Within HSE06, ordered Ge0.625Si0.375 in R3m, #160 (-1.2% uniaxial strain along [11-20]) is found to have a length of lattice vector a of 3.945 Å, a c-axis length of 38.75 Å, a ρ_calc of 4.300 g cm⁻³, a nearest-neighbor distance averaged over all atoms of 2.400 Å, a distance from silicon to the closest atom in its first coordination shell of 2.398 Å and a longest Si bond length in the first coordination shell of 2.412 Å. Y3GaSe2 in Immm, #71 (-2% biaxial strain in the (001) plane) was studied in r²SCAN, where its length of lattice vector a equals 3.934 Å, its b-axis length equals 5.703 Å, its c-axis length equals 12.84 Å, its ρ_calc equals 5.697 g cm⁻³, its nearest-neighbor distance averaged over all atoms equals 2.852 Å and its distance from selenium to the closest atom in its first coordination shell equals 2.853 Å. Ag2CdGeTe2Se2 in C2 was studied in r²SCAN, where its length of lattice vector a equals 13.77 Å, its b-axis length equals 6.134 Å, its c-axis length equals 6.106 Å, its ρ_calc equals 5.792 g cm⁻³, its nearest-neighbor distance averaged over all atoms equals 2.549 Å and its lattice angle β of the conventional cell equals 115.2 °. Hf3Se4Te2 in P-3m1, #164 was studied in r2SCAN+D3(BJ), where its length of lattice vector a equals 3.821 Å, its c-axis length equals 19.25 Å, its ρ_calc equals 7.546 g cm⁻³ and its nearest-neighbor distance averaged over all atoms equals 2.714 Å. rock-salt scandium nitride was studied in r²SCAN, where its length of lattice vector a equals 4.498 Å, its ρ_calc equals 4.304 g cm⁻³, its nearest-neighbor distance averaged over all atoms equals 2.249 Å, its distance from scandium to the closest atom in its first coordination shell equals 2.249 Å and its longest Sc bond length in the first coordination shell equals 2.249 Å. Experimentally, it has a = 4.502 Å (rocksalt) and a density of 4.21 g/cm³ (B1). Within r2SCAN+D3(BJ), 1T-tantalum diselenide in P-3m1, #164 is found to have a length of lattice vector a of 3.483 Å, a c-axis length of 6.296 Å, a ρ_calc of 8.507 g cm⁻³, a nearest-neighbor distance averaged over all atoms of 2.590 Å and a mean Se–neighbor distance (3 nearest neighbors) of 2.590 Å. When it is measured, a = 3.477, c = 6.263 Å (1T) and the density is 8.569 g/cm³ (1T). Within r²SCAN, Mg2CdZnTe4 in Cm, #8 (-0.75% uniaxial strain along [010]) is found to have a length of lattice vector a of 16.81 Å, a b-axis length of 4.486 Å, a c-axis length of 7.855 Å, a ρ_calc of 4.672 g cm⁻³, a nearest-neighbor distance averaged over all atoms of 2.729 Å and a distance from tellurium to the closest atom in its first coordination shell of 2.672 Å. Within r²SCAN, GaAl4N2P3 in I-4m2, #119 (+1.6% biaxial strain in the (001) plane) is found to have a length of lattice vector a of 3.637 Å, a c-axis length of 24.12 Å, a ρ_calc of 3.109 g cm⁻³, a nearest-neighbor distance averaged over all atoms of 2.133 Å, a distance from gallium to the closest atom in its first coordination shell of 2.304 Å and a longest Ga bond length in the first coordination shell of 2.304 Å. Within HSE06, NaAgAl2S4 in I-4, #82 is found to have a length of lattice vector a of 5.950 Å, a c-axis length of 9.991 Å, a ρ_calc of 2.939 g cm⁻³, a nearest-neighbor distance averaged over all atoms of 2.358 Å, a distance from sodium to the closest atom in its first coordination shell of 2.704 Å and a longest Na bond length in the first coordination shell of 2.704 Å. K2CaCd2Te4 in C2/m, #12 was studied in r²SCAN, where its length of lattice vector a equals 17.19 Å, its b-axis length equals 4.560 Å, its c-axis length equals 8.586 Å, its ρ_calc equals 4.477 g cm⁻³, its nearest-neighbor distance averaged over all atoms equals 3.033 Å and its lattice angle β of the conventional cell equals 109.8 °. Within HSE06, ordered Hg0.5Zn0.5S in Pna21, #33 (+1% biaxial strain in the (001) plane) is found to have a length of lattice vector a of 6.983 Å, a b-axis length of 8.099 Å, a c-axis length of 6.513 Å, a ρ_calc of 5.953 g cm⁻³, a nearest-neighbor distance averaged over all atoms of 2.414 Å and a distance from zinc to the closest atom in its first coordination shell of 2.360 Å. NiB in Cmcm was studied in r²SCAN, where its length of lattice vector a equals 2.921 Å, its b-axis length equals 7.304 Å, its c-axis length equals 2.962 Å, its ρ_calc equals 7.306 g cm⁻³ and its nearest-neighbor distance averaged over all atoms equals 1.933 Å. As measured, it has a = 2.925, b = 7.396, c = 2.966 Å (diffraction, on the paper's own axes) and a density of 7.13 g/cm³ (CrB type).